Ag3PSe4 (#215) by BLYP => density of states within about 0.2 eV of the Fermi level 0.211 states/eV per atom
TiSnTe4 (#156) by r2SCAN+rVV10 (remark: doubtful: it includes the strain energy of another functional's geometry) => energy of formation -0.5 eV/atom
L12 ZrPt3 (#221), under biaxial strain of -1.5% in the (001) plane by LDA => lowest optical phonon at the zone centre (negative if imaginary) 118.8 cm⁻¹
Sr2BeN2 (#139) by GGA-PBEsol => lowest optical phonon at the zone centre (negative if imaginary) 108.5 cm⁻¹
Fe2Pd3Zn (#123) by HSEsol => calculated band gap 0.0 eV
Na2BiInTe4 (#10) by r²SCAN => volume 32 Å³/atom
Hf2CdC (#160) by HSE06 => density of states within about 0.2 eV of the Fermi level 0.394 states/eV per atom, mean Fermi velocity 4.912 10⁵ m/s
ZnCu3O4 (#25) by HSE06 (remark: doubtful) => calculated band gap 1.4 eV
Ba2Cu2CoO2S2 (#139) by PET-OMat-S (machine-learned potential) (remark: doubtful: it relaxed to a cell whose proportions differ from the given one's by over 8%; without LO-TO splitting) => top optical phonon 427 cm-1
Ti2VMoN2 (#44), -3% uniaxial strain parallel to [001] by optPBE-vdW => density of states within about 0.2 eV of the Fermi level 0.793 states/eV per atom, energy relative to the unstrained cell 6.097 meV/atom, uniaxial stress, positive in tension -4.976 GPa
LaSc2NO2 (P-3m1) by HSE06 => bulk modulus 170 GPa
pyrargyrite (Ag3SbS3) (R3c) by PET-OMAD-S (machine-learned potential) => volume 21 Å³/atom; vs experiment: volume = 21.94 Å³/atom (diffraction)
PtCu (#194) by EAM (force field) => highest zone-centre vibration of the computed cell 239.4 cm⁻¹
Cr2IrAu5 (#139) by LDA => net moment 1.0 μB/atom
ordered Ba0.5Ca0.5Te (#166) by r2SCANh => calculated band gap 2.3 eV
ordered HgS0.8Te0.2 (#119) by r²SCAN (remark: without LO-TO splitting) => top optical phonon 256 cm-1